Simulation summary

WC predicts that rhombohedral bismuth iron oxide (+1% equibiaxial strain in (11-20)) has a largest spin moment on one atom of 3.614 μB. Measurements on unstrained BiFeO3 (rhombohedrally distorted perovskite, R3c) find an ordered moment of 4.11 μB (single crystal, for Fe). HISS gives Sn3CoAgAu7 (Imm2, orthorhombic) a largest spin moment on one atom of 1.972 μB. HSE06 predicts that Mn2TiS6 (C2/m, monoclinic) (under 4 GPa pressure) has a largest spin moment on one atom of 3.233 μB. M11 predicts that MnS6F2 (C2/m, monoclinic) ((010) biaxial strain, ε_∥ = -3.6%, ε_⊥ = 0) has a largest spin moment on one atom of 4.775 μB. r²SCAN gives V4Co3MgO12 (Im-3, cubic) a largest spin moment on one atom of 2.510 μB. BLYP predicts that alpha-nickel(II) molybdate has a largest spin moment on one atom of 1.533 μB. As measured, it has an ordered moment of 1.45 μB (for Ni, 1.5 K, neutron powder diffraction). HSE03 gives titanium(III) oxyfluoride (TiOF) (P41212, tetragonal) a largest spin moment on one atom of 0.752 μB. r²SCAN gives MnAlSbS (R3m) (remark: not the ground state) a largest spin moment on one atom of 4.449 μB. revM06 gives NdSBr (P4/nmm) a largest spin moment on one atom of 3.206 μB. r²SCAN predicts that CrCsS2 (Immm, orthorhombic) (remark: doubtful) has a largest spin moment on one atom of 3.022 μB. HSE06 predicts that Mn6S4SeTe (Cm, monoclinic) (under uniaxial strain of +1.5% in the [001] direction, other dimensions fixed) (remark: not the ground state) has a largest spin moment on one atom of 4.612 μB, an energy relative to the unstrained cell of 1.426 meV/atom and a uniaxial stress, positive in tension of 1.218 GPa. r²SCAN gives MoCo (Pm-3m) (on the lattice of TiCo) a largest spin moment on one atom of 1.788 μB. r2SCANh gives VHfBr6 (P-31m, trigonal) (collinear up-up-down state) a largest spin moment on one atom of 2.567 μB and an energy relative to the parallel start of -17.71 meV per V atom. HSE06 gives NaCrSe2 (R-3m) a largest spin moment on one atom of 3.138 μB. Experiment gives it an ordered moment of 2.36 μB (for Cr, powder neutron diffraction). LDA predicts that MnCa2Br6 (R-3, rhombohedral) has a largest spin moment on one atom of 4.229 μB. HSE06 predicts that ZnCu2MgO4 (Pmm2, orthorhombic) has a largest spin moment on one atom of 0.674 μB. HSE06 predicts that PbNiAg2O4 (P2/m, monoclinic) (remark: not the ground state) has a largest spin moment on one atom of 1.742 μB. r2SCANh predicts that CrRbSe2 (C2/c, monoclinic) has a largest spin moment on one atom of 2.872 μB. HSE06 gives Ir3MnO8 (R-3m, rhombohedral) (uniaxial [11-20] strain of +2%) (remark: doubtful: the cells may be in different spin or electronic states, so their differences needn't come from the stated change) a largest spin moment on one atom of 3.430 μB. HSEsol gives MoZrTi2Se8 (P2/m, monoclinic) a largest spin moment on one atom of 1.464 μB. HSE06 predicts that MnScO3 (P21/c, monoclinic) (remark: not the ground state) has a largest spin moment on one atom of 3.779 μB. Measurements on MnScO3 (hexagonal YMnO3 type, P63cm) find an ordered moment of 4 μB (for Mn, approximate, neutron diffraction). HSE06 predicts that PbMo3O8 (Immm, orthorhombic) has a largest spin moment on one atom of 1.644 μB. r²SCAN gives RhMgCa2O6 (R-3, rhombohedral) (-1.2% equibiaxial strain in (0001)) (remark: not the ground state) a largest spin moment on one atom of 1.477 μB, an energy relative to the unstrained cell of 3.419 meV/atom and a mean in-plane stress, positive in tension of -3.718 GPa. SOGGA predicts that CrBiCl6 (C2, monoclinic) (collinear up-up-down state) has a largest spin moment on one atom of 2.854 μB and an energy relative to the parallel start of -1.723 meV per Cr atom.